Computed values

| Crystal | Space group | Case | Theory | Remark | Result | measured |
|---|---|---|---|---|---|---|
| TeO3 | Im-3 | - | hybrid DFT (HSE06) | - | atomic volume 12.0 Å^3/atom | TeO3 (R-3c): volume = 11.35 Å³/atom (diffraction) |
| SrSc7As4S4 | Pmmm, orthorhombic | - | DFT (r2SCAN) | - | crystal density 4.26 g/cm³; decomposition energy (negative if stable) 36 meV atom⁻¹; atomisation energy per atom 5.21 eV/atom; D(EF) 0.29 per eV per atom | - |
| CdBe3S4 | P21, monoclinic | - | r2SCAN+rVV10 | - | calculated Eg 3.92 eV | - |
| Ni5Al4Ge2 | P-3m1 | - | DFT (r2SCAN) | - | atomic volume 12.6 Å^3/atom | - |
| Cu3WAsSe3 | R3m, rhombohedral | - | hybrid DFT (HSE06) | - | calculated minimum direct energy gap 2.01 eV; calculated fundamental gap including spin–orbit effects 1.46 eV | - |
| (0001) Pt2In3 surface | P-3m1, trigonal | - | DFT (r2SCAN) | - | surface energy 1.03 J/m2 | - |
| AlSbO4 | Cmmm, orthorhombic | - | DFT (r2SCAN) | - | magnetic moment 0.00 μ_B/atom | - |
| (211) cubic Lu2Ge2O7 surface | - | - | DFT (r2SCAN) | - | ionization energy 6.21 eV | - |
| Rh3SbTe2 | P63/mmc, hexagonal | - | r2SCAN+rVV10 | - | bulk modulus 148 GPa | - |
| LiBaAl3N4 | P42/m, tetragonal | - | HSEsol | - | magnetic moment 0.00 μ_B/atom | - |
| Ba4ZnO5 | Imm2 | (101) surface | DFT (r2SCAN) | - | surface energy 0.48 J/m2 | - |
| trigonal NaLiSO4 | - | - | DD-r2SCANH | - | calculated Eg 10.66 eV | - |
| Ba2YAgO3Te | P-421m | - | SCAN | - | crystal density 6.29 g/cm³ | - |
| TbMgAlTe4 | Pnma, orthorhombic | - | r2SCAN+rVV10 | - | atomic volume 32.4 Å^3/atom | - |
| Ni5SnO8 | Cmmm, orthorhombic | - | r2SCAN+U | - | calculated Eg 1.73 eV | - |
| NbPd3Te | Pmmn, orthorhombic | - | DFT (r2SCAN) | - | bulk modulus 48 GPa | - |
| Mg15Hf16WN32 | Pmm2, orthorhombic | - | DFT (r2SCAN) | - | crystal density 9.02 g/cm³; decomposition energy (negative if stable) 23 meV atom⁻¹; atomisation energy per atom 6.15 eV/atom | - |
| CaCoZr2O6 | R-3, rhombohedral | - | DFT (r2SCAN) | the magnetic order is undecided | magnetic moment 0.30 μ_B/atom | - |
| vulcanite CuTe | Pmmn, orthorhombic | - | the RPA on formation and cohesion (on r2SCAN's orbitals) | - | energy of formation from the elements within the RPA -0.10 eV/atom; RPA atomization energy per atom 2.83 eV/atom | formation enthalpy = -23.6 kJ/mol (powder, 298 K, emf), cohesive energy = 578 kJ/mol, or 3 eV per atom (heats of formation) |
| CsIr10Zn4Al4As2 | P4/mmm | - | DFT (r2SCAN) | - | atomic volume 16.1 Å^3/atom | - |
| KCa2Ta3O10 | P-1 | no spin | DFT (r2SCAN) | - | crystal density 6.16 g/cm³; atomisation energy per atom 6.77 eV/atom | - |
| Ba7Ta6O21 | C2/m, monoclinic | - | DFT (r2SCAN) | - | atomic volume 15.7 Å^3/atom | - |
| (110) W7Mo surface | Im-3m, cubic | - | DFT (r2SCAN) | on the W3Mo side of (110), with the saddle 0.22 eV below the gas | H2O dissociation barrier starting from the gas-phase molecule at the r2SCAN level 0.00 eV | - |
| Sc7Te10 | P21/m, monoclinic | - | r2SCAN+rVV10 | - | bulk modulus 39 GPa | - |
| Ni13Ir3 | Amm2, orthorhombic | - | DFT (r2SCAN) | - | G-modulus 108 GPa; modulus of elasticity in tension 280 GPa | - |
| Zn4GeTe5 | I-4, tetragonal | - | DFT (r2SCAN) | - | electronic contribution to the dielectric constant from r2SCAN 9.16 | - |
| BaHgO2 | P63/mcm | - | hybrid DFT (HSE06) | - | magnetic moment 0.00 μ_B/atom | - |
| Cs5As3O10 | C2/c, monoclinic | - | DFT (r2SCAN) | - | electronic contribution to the dielectric constant from r2SCAN 2.77 | - |
| (0001) RuBr2 surface | P-3m1, trigonal | - | r2SCAN+rVV10 | - | surface energy 0.15 J/m2 | - |
| MgHg2 | P63/mmc, hexagonal | - | r2SCAN+rVV10 | - | bulk modulus 51 GPa | - |
| NaAgAl2(CO3)2(OH)4 | C2/m, monoclinic | - | DFT (r2SCAN) | - | G-modulus 24 GPa; modulus of elasticity in tension 65 GPa | - |
| CoNi2H | P-3m1, trigonal | - | DFT (r2SCAN) | - | atomic volume 8.4 Å^3/atom | - |